At the r2SCAN+rVV10 level, Mg3TiO2N2 [Fmm2] shows a mean atomic volume of 9.6 Å³/atom.
According to DFT (r2SCAN), K3TaO4 [Pmn21] has a mean atomic volume of 21.6 Å³/atom.
According to DFT (r2SCAN), Rb12Zr6AsF33 [P1] has a mean atomic volume of 18.5 Å³/atom.
At the r2SCAN+rVV10 level, BiBr2Cl [Pnma] shows a mean atomic volume of 29.7 Å³/atom.
According to r2SCAN+rVV10, Tl2TiO3 [P-1] has a mean atomic volume of 18.2 Å³/atom.
At the HSE06+D3 level, Bi4Te5S [P-6m2] shows a mean atomic volume of 31.2 Å³/atom.
According to r2SCAN+rVV10, LiHoS2 [R-3m] has a mean atomic volume of 19.8 Å³/atom.
According to r2SCAN+rVV10, EuCl2 [Pnma] has a mean atomic volume of 24.5 Å³/atom.
At the DFT (r2SCAN) level, NdTiNbO6 [P21/c] shows a mean atomic volume of 12.3 Å³/atom.
According to r2SCAN+rVV10, AgTaOCl4 [C2/m] has a mean atomic volume of 22.3 Å³/atom.
According to r2SCAN+rVV10, Sr2SnSe4 [Ama2] has a mean atomic volume of 30.1 Å³/atom.
According to DFT (r2SCAN), Y3Ir3SiP2 [P-62m] has a mean atomic volume of 17.1 Å³/atom.
At the DFT (r2SCAN) level, Tl2Pd3S4 [Fmmm] shows a mean atomic volume of 22.7 Å³/atom.
At the DFT (r2SCAN) level, Rb2LiYBr6 elpasolite [Fm-3m] shows a mean atomic volume of 33.0 Å³/atom.
According to r2SCAN+U, NiCoF4 [Cmmm] has a mean atomic volume of 11.4 Å³/atom.
According to DFT (r2SCAN), Rb2Nb3Sn5I [P-6m2] has a mean atomic volume of 35.9 Å³/atom.
According to r2SCAN+rVV10, BaTeO3 [P21/m] has a mean atomic volume of 18.3 Å³/atom. When it is measured, the volume is 18.76 Å³/atom (diffraction).
According to r2SCAN+rVV10, NaHgBS3 [P-6c2] has a mean atomic volume of 22.1 Å³/atom.
At the DFT (r2SCAN) level, NaNbMoO6 [P21] shows a mean atomic volume of 12.8 Å³/atom.
According to DFT (r2SCAN), ReO3 [P6322] has a mean atomic volume of 11.3 Å³/atom. Experiment gives ReO3 (Pm-3m) a volume of 13.02 Å³/atom (diffraction).
According to DFT (r2SCAN), CaLuC4 [I41/amd] has a mean atomic volume of 13.9 Å³/atom.
At the DFT (r2SCAN) level, Lu2IrPd [Pmc21] shows a mean atomic volume of 20.2 Å³/atom.
According to r2SCAN+rVV10, LiBiSb2 [P4/nmm] has a mean atomic volume of 26.4 Å³/atom.
According to DFT (PBEsol), NiAl2 [Fm-3m] has a mean atomic volume of 14.9 Å³/atom.
At the DFT (r2SCAN) level, Ce2OsPt [Amm2] shows a mean atomic volume of 22.3 Å³/atom.
At the DFT (r2SCAN) level, CuMg2I2Br3 [P21/m] shows a mean atomic volume of 30.8 Å³/atom.
According to DFT (r2SCAN), Sc3Mg5Cu5Sn8 [R3m] has a mean atomic volume of 21.8 Å³/atom.
At the r2SCAN+rVV10 level, NaTh3Bi2Sb2 [R-3m] shows a mean atomic volume of 33.6 Å³/atom.
According to DFT (r2SCAN), AlRhV2O8 [Cm] has a mean atomic volume of 11.2 Å³/atom.
According to DFT (r2SCAN), AcSbTe [I4/mmm] has a mean atomic volume of 34.3 Å³/atom.
At the PBE0 level, Na2SrTa2O7 [I4/mmm] shows a mean atomic volume of 13.1 Å³/atom.
At the r2SCAN+D3 level, NaBiO2 [C2/c] shows a mean atomic volume of 15.1 Å³/atom. When it is measured, the volume is 15.60 Å³/atom (diffraction).